First-principles data

[r2SCAN] MnTe in Fm-3m (remark: not the ground state): net magnetization = 2.5 Bohr magnetons per atom
[PBE] MnFeCo2Ni4 in Pmm2: net magnetization = 1.4 Bohr magnetons per atom
[PBEsol] MnFe4Co3 in Pm: net magnetization = 2.2 Bohr magnetons per atom
[LDA] LiLaVAs2 in Pmmm, +3.6% biaxial strain in the (100) plane, other dimensions held: net magnetization = 0.4 Bohr magnetons per atom
[WC] BaFeO3 in Pm-3m, +1.5% shear strain between [001] and [110]: net magnetization = 0.7 Bohr magnetons per atom; vs lab value: unstrained BaFeO3 (cubic perovskite, Pm-3m): saturation moment per atom = 0.7 μB (powder, in a saturating field, magnetisation)
[r2SCAN+rVV10] MnPb in P2_13 (remark: not the ground state): net magnetization = 1.9 Bohr magnetons per atom
[PBE] PdFeCo in I4mm: net magnetization = 1.7 Bohr magnetons per atom
[r2SCAN] CrSBr, sheet: net magnetization = 1.0 Bohr magnetons per atom
[LDA] CsCl-type CeMg: net magnetization = 0.4 Bohr magnetons per atom
[HSE06] CoPd5Br2, freestanding sheet: net magnetization = 0.6 Bohr magnetons per atom
[r2SCAN+rVV10] PbMnO2 in R-3m: net magnetization = 1.0 Bohr magnetons per atom
[r2SCAN] GdPtHgMg in F-43m, at 3 GPa: net magnetization = 1.8 Bohr magnetons per atom
[LDA] MgCu6O7 in C2/m: net magnetization = 0.0 Bohr magnetons per atom
[r2SCAN] K3MgMn2F9 in P4/mmm: net magnetization = 0.0 Bohr magnetons per atom
[HSE06] BiFeO3 in R3m: net magnetization = 1.0 Bohr magnetons per atom; vs lab value: BiFeO3 (perovskite): saturation moment per atom = 0.01 μB (in a saturating field, 5 K, weak ferromagnetism of canted antiferromagnet, epitaxial film, SQUID magnetometry)
[PBE] Co3O4 in Fd-3m, -4.5% biaxial strain in the (001) plane: net magnetization = 0.0 Bohr magnetons per atom
[PBE+D2] Co in Fm-3m: net magnetization = 1.7 Bohr magnetons per atom; vs lab value: saturation moment per atom = 1.7 μB (fcc, bulk phase value)
[PBEsol] CoPtSSe in P-6m2 (remark: not the ground state): net magnetization = 0.0 Bohr magnetons per atom
[PBE] La5Ni6Ga11 in Cmmm: net magnetization = 0.0 Bohr magnetons per atom
[PBE] wakefieldite (CeVO4), +0.8% biaxial strain in the (100) plane: net magnetization = 0.2 Bohr magnetons per atom
[PBEsol] TiFeO3 in Cmcm: net magnetization = 0.8 Bohr magnetons per atom
[PBE+U] Hg2MnF4 in Pbam: net magnetization = 0.0 Bohr magnetons per atom
[PBE+U] KFeTe2 in C2/c, +3% biaxial strain in the (010) plane, other dimensions held: net magnetization = 0.0 Bohr magnetons per atom
[rVV10] tau-boride Hf2Co21B6: net magnetization = 0.7 Bohr magnetons per atom